DFT results

| Crystal | Space group | System | observed | Theory | Remark | Result |
|---|---|---|---|---|---|---|
| BaSn3S4 | Cmmm, No. 65 | - | - | optB88-vdW | doubtful: it includes the strain energy of another functional's geometry | formation energy per atom -1.0 eV/atom |
| Y3Ni4As4 | Immm, No. 71 | - | - | DFT-r2SCAN | - | formation energy per atom -1.0 eV/atom |
| Ge2CdBr6 | P-31m, No. 162 | - | - | r2SCAN+rVV10 | - | theoretical band gap E_g 2.8 eV |
| C7H5Br2NO2 | P-1, No. 2 | under 3 GPa | C7H5Br2NO2 (P-1) at ambient pressure: volume 12.35 Å³/atom (293 K, diffraction) | rVV10 | - | V/N 11 Å^3/atom |